## ordered KBeAs<sub>0.5</sub>Sb<sub>0.5</sub> (No. 187)
PET-MAD-S 1.6 (machine-learned potential) results
elastic modulus C<sub>44</sub>: 17.67 GPa
Voigt-Reuss-Hill Poisson ratio ν<sub>VRH</sub>: 0.198
longitudinal sound velocity v<sub>l</sub> (polycrystalline): 4.808 km s⁻¹
polycrystalline shear wave velocity: 2.950 km s⁻¹
Debye temperature Θ<sub>D</sub> from the average sound velocity: 330.4 K

## ordered GaP<sub>0.5</sub>As<sub>0.25</sub>Sb<sub>0.25</sub> (No. 160)
GGA-PBE results
elastic modulus C<sub>44</sub>: 35.01 GPa
Voigt-Reuss-Hill Poisson ratio ν<sub>VRH</sub>: 0.247
Vickers hardness (empirical model): 5.592 GPa
longitudinal sound velocity v<sub>l</sub> (polycrystalline): 4.845 km s⁻¹
polycrystalline shear wave velocity: 2.808 km s⁻¹
Debye temperature Θ<sub>D</sub> from the average sound velocity: 322.7 K

## RuCo2NiSi8 (P4/mmm)
GFN1-xTB (tight binding) results
remark: doubtful: it relaxed to a cell whose proportions differ from the given one's by over 8%
elastic modulus C<sub>44</sub>: 47.81 GPa
Voigt-Reuss-Hill Poisson ratio ν<sub>VRH</sub>: 0.395
longitudinal sound velocity v<sub>l</sub> (polycrystalline): 6.048 km s⁻¹
polycrystalline shear wave velocity: 2.522 km s⁻¹
Debye temperature Θ<sub>D</sub> from the average sound velocity: 346.3 K

## AgGaO<sub>2</sub> (No. 122)
MACE-MPA-0 (machine-learned potential) results
elastic modulus C<sub>44</sub>: 13.41 GPa
Voigt-Reuss-Hill Poisson ratio ν<sub>VRH</sub>: 0.431

## H<sub>4</sub>Li<sub>4</sub>V (No. 87)
PET-OMat-S (machine-learned potential) results
remark: not the ground state; doubtful: it relaxed to a cell whose proportions differ from the given one's by over 8%
elastic modulus C<sub>44</sub>: 43.29 GPa
Voigt-Reuss-Hill Poisson ratio ν<sub>VRH</sub>: 0.316
longitudinal sound velocity v<sub>l</sub> (polycrystalline): 6.046 km s⁻¹
polycrystalline shear wave velocity: 3.134 km s⁻¹
Debye temperature Θ<sub>D</sub> from the average sound velocity: 492.8 K

## ordered Cd<sub>0.5</sub>Zn<sub>0.5</sub>S<sub>0.375</sub>Te<sub>0.625</sub> (No. 156)
MACE-MPA-0 (machine-learned potential) results
elastic modulus C<sub>44</sub>: 12.55 GPa
Voigt-Reuss-Hill Poisson ratio ν<sub>VRH</sub>: 0.358
longitudinal sound velocity v<sub>l</sub> (polycrystalline): 3.399 km s⁻¹
polycrystalline shear wave velocity: 1.600 km s⁻¹
Debye temperature Θ<sub>D</sub> from the average sound velocity: 173.6 K

## wurtzite InN (No. 186)
PBE+D3(BJ) results
elastic modulus C<sub>44</sub>: 45.58 GPa
Voigt-Reuss-Hill Poisson ratio ν<sub>VRH</sub>: 0.321
Vickers hardness (empirical model): 7.801 GPa
longitudinal sound velocity v<sub>l</sub> (polycrystalline): 5.407 km s⁻¹
polycrystalline shear wave velocity: 2.776 km s⁻¹
Debye temperature Θ<sub>D</sub> from the average sound velocity: 367.7 K
measured: Knoop hardness 1140 kgf/mm² (wurtzite), Debye temperature 660 K (calorimetric, fit over narrow temperature range, heat capacity Debye fit); InN (P63mc): C44 55 GPa (film, grazing-incidence inelastic x-ray scattering)

## CCd<sub>2</sub>PY (No. 99)
PET-OMAD-S (machine-learned potential) results
elastic modulus C<sub>44</sub>: 29.82 GPa
Voigt-Reuss-Hill Poisson ratio ν<sub>VRH</sub>: 0.331
longitudinal sound velocity v<sub>l</sub> (polycrystalline): 3.923 km s⁻¹
polycrystalline shear wave velocity: 1.971 km s⁻¹
Debye temperature Θ<sub>D</sub> from the average sound velocity: 246.3 K

## Al<sub>3</sub>As<sub>2</sub>P (No. 156), on the lattice of Ga3PAs2
PET-OMAD-S (machine-learned potential) results
elastic modulus C<sub>44</sub>: 33.18 GPa
Voigt-Reuss-Hill Poisson ratio ν<sub>VRH</sub>: 0.286
longitudinal sound velocity v<sub>l</sub> (polycrystalline): 6.173 km s⁻¹
polycrystalline shear wave velocity: 3.377 km s⁻¹
Debye temperature Θ<sub>D</sub> from the average sound velocity: 401.3 K

## fluorite-type In<sub>2</sub>Pt
GGA-PBE results
elastic modulus C<sub>44</sub>: 29.42 GPa
Voigt-Reuss-Hill Poisson ratio ν<sub>VRH</sub>: 0.363
longitudinal sound velocity v<sub>l</sub> (polycrystalline): 3.518 km s⁻¹
polycrystalline shear wave velocity: 1.631 km s⁻¹
Debye temperature Θ<sub>D</sub> from the average sound velocity: 193.8 K

## Hf<sub>2</sub>RhV (No. 123)
MACE-MPA-0 (machine-learned potential) results
elastic modulus C<sub>44</sub>: 54.44 GPa
Voigt-Reuss-Hill Poisson ratio ν<sub>VRH</sub>: 0.313
longitudinal sound velocity v<sub>l</sub> (polycrystalline): 4.389 km s⁻¹
polycrystalline shear wave velocity: 2.290 km s⁻¹
Debye temperature Θ<sub>D</sub> from the average sound velocity: 292.7 K

## rock-salt ZrN (Fm-3m)
GGA-PBEsol results
elastic modulus C<sub>44</sub>: 125.9 GPa
Voigt-Reuss-Hill Poisson ratio ν<sub>VRH</sub>: 0.248
longitudinal sound velocity v<sub>l</sub> (polycrystalline): 8.115 km s⁻¹
polycrystalline shear wave velocity: 4.697 km s⁻¹
Debye temperature Θ<sub>D</sub> from the average sound velocity: 682.0 K
measured: C44 138 GPa (295 K, neutron scattering), Poisson's ratio 0.26, Debye temperature 515 K (calorimetric, heat capacity)